Computed values

Task: estimate the r2SCAN+D4 result for lithium fluoride in Fm-3m.
Answer: volume 7.8 Å³/atom
In the lab, it shows a volume of 8.17 Å³/atom (diffraction).

Q: What does DFT (PBE) give for NiSi in Pmmn (+1.5% biaxial strain in the (001) plane)?
A: The volume is 12.0 Å³/atom.
In experiments on unstrained NiSi (Pnma), the volume is 12.10 Å³/atom (diffraction).

Q: What does MACE-MPA-0+D3(BJ) (machine-learned potential) give for Ga$_{3}$Al$_{2}$PAs$_{4}$ in R3m?
A: The volume is 22.3 Å³/atom.

Task: estimate the PW91 result for GeBiSbSe$_{4}$ in I-4m2.
Answer: volume 28.6 Å³/atom

Q: What does rigid-ion Morse (force field) give for GeSiO$_{4}$ in Cc ((001) biaxial strain, ε = +1.6%) (remark: doubtful)?
A: The volume is 17.9 Å³/atom.

Task: estimate the SCAN result for CaZn$_{2}$P$_{2}$ in P-3m1 ((0001) biaxial strain, ε = -1%).
Answer: volume 18.6 Å³/atom
Experiment gives unstrained CaZn2P2 (P-3m1) a volume of 19.31 Å³/atom (diffraction).

Task: estimate the DFT (PBEsol) result for InSc$_{2}$BN$_{4}$ in Cm.
Answer: volume 12.3 Å³/atom

Q: What does DFT-LDA give for GaInSb$_{2}$ in P3m1 ((0001) biaxial strain, ε = +1%)?
A: The volume is 31.2 Å³/atom.

Q: What does LAK give for AlTaO4 in Cmmm?
A: The volume is 10.5 Å³/atom.
As measured, AlTaO4 (C2/m) has a volume of 11.73 Å³/atom (diffraction).

Q: What does DFT (PBE) give for MoMnCdAl$_{9}$ in P-6m2?
A: The volume is 16.6 Å³/atom.

Task: estimate the SevenNet-0 (machine-learned potential) result for SbGa$_{2}$P$_{3}$ in I-4m2.
Answer: volume 23.2 Å³/atom

Q: What does GFN1-xTB (tight binding) give for Pb$_{4}$SnSe$_{5}$ in I4/mmm (uniaxially strained by +0.8% along [001])?
A: The volume is 25.4 Å³/atom.

Task: estimate the DFT (PBE) result for Ti$_{2}$CoAl in P4/mmm.
Answer: volume 14.7 Å³/atom

Q: What does optB86b-vdW give for Pb$_{3}$Si in R3m?
A: The volume is 36.1 Å³/atom.

Task: estimate the optB88-vdW result for Hf$_{2}$TiSiO$_{8}$ in I-4m2 (uniaxially strained by -2.4% along [110]).
Answer: volume 11.4 Å³/atom

Task: estimate the CHGNet 0.3.0 (machine-learned potential) result for GaAlAs$_{2}$ in Cm.
Answer: volume 23.7 Å³/atom

Task: estimate the MACE-MPA-0 (machine-learned potential) result for Mo$_{2}$Ta$_{3}$N$_{5}$ in R-3m (at 20 GPa).
Answer: volume 10.2 Å³/atom

Task: estimate the DFT (PBEsol) result for strontium hafnate in R3m (at 20 GPa).
Answer: volume 12.6 Å³/atom

Task: estimate the PET-MAD-S 1.6 (machine-learned potential) result for La$_{4}$SbAs$_{3}$ in Pm-3m.
Answer: volume 30.7 Å³/atom

Q: What does GFN1-xTB (tight binding) give for GeSi$_{7}$C$_{8}$ in P3m1 (uniaxially strained by -1.5% along [0001])?
A: The volume is 11.3 Å³/atom.

Q: What does DFT-LDA give for CsCl-type CsBr in Pm-3m (+2.4% biaxial strain in the (110) plane)?
A: The volume is 37.2 Å³/atom.

Q: What does DFT (PBE) give for SrCaZr2O6 in P4/mmm?
A: The volume is 14.3 Å³/atom.

Task: estimate the PBE+U result for K2NiSe2O6 in R-3m.
Answer: volume 15.3 Å³/atom

Q: What does DFT-LDA give for MnAu in Pm-3m?
A: The volume is 15.0 Å³/atom.

Task: estimate the DFT (PBE) result for Ca$_{2}$PbF$_{6}$ in P-3m1.
Answer: volume 15.3 Å³/atom

Q: What does rVV10 give for ZnAl2P2I2 in R3m?
A: The volume is 27.5 Å³/atom.

Task: estimate the PET-OMat-S (machine-learned potential) result for intermetallic TbAg2Ga in Fm-3m, no. 225.
Answer: volume 20.0 Å³/atom

Task: estimate the MACE-MPA-0 (machine-learned potential) result for TaSbSe$_{5}$ in I4mm.
Answer: volume 47.3 Å³/atom

Q: What does PET-OMat-S (machine-learned potential) give for SrScSn$_{2}$Si$_{2}$ in Amm2 ((001) biaxial strain, ε = -1%)?
A: The volume is 23.6 Å³/atom.

Task: estimate the SevenNet-0+D3(BJ) (machine-learned potential) result for Sb2Te3 in R-3m (at 4.5 GPa).
Answer: volume 29.0 Å³/atom
In the lab, Sb2Te3 (R-3m) at ambient pressure shows a volume of 31.97 Å³/atom (302 K, diffraction).

Task: estimate the rev-vdW-DF2 result for Pb$_{2}$SeCTe$_{5}$ in P3m1.
Answer: volume 28.7 Å³/atom

Task: estimate the PET-OMat-S+D3(BJ) (machine-learned potential) result for Mg$_{7}$SeTe$_{6}$ in R-3m ((0001) biaxial strain, ε = +2.4%).
Answer: volume 25.4 Å³/atom